Experiment gives Sr3SbN (Pm-3m) a band gap of 1.15 eV (powder, diffuse reflectance). We ran GW (G₀W₀@r2SCAN) on inverse perovskite Sr₃SbN and found that its computed band gap is 1.2 eV.

We ran DFT (r2SCAN) on Heusler Fe₂TiGa and found that its computed band gap is 0.0 eV.

We ran r2SCAN+rVV10 on Cs₂MgSe₂ (Ibam) and found that its computed band gap is 2.9 eV.

We ran r2SCAN+rVV10 on Lu₆IrBr₁₀ (P1̄) and found that its computed band gap is 0.1 eV.

We ran hybrid DFT (HSE06) on CoRuAlGe (F4̄3m) and found that its computed band gap is 0.0 eV.

We ran GW (G₀W₀@r2SCAN) on YBi₂O₄I (P4/mmm) and found that its computed band gap is 2.7 eV.

We ran hybrid DFT (HSE06) on RaPb5S6 (C2/m) and found that its computed band gap is 1.6 eV.

When SiTeI (C2/m) is calculated with hybrid DFT (HSE06), the computed band gap is 1.8 eV.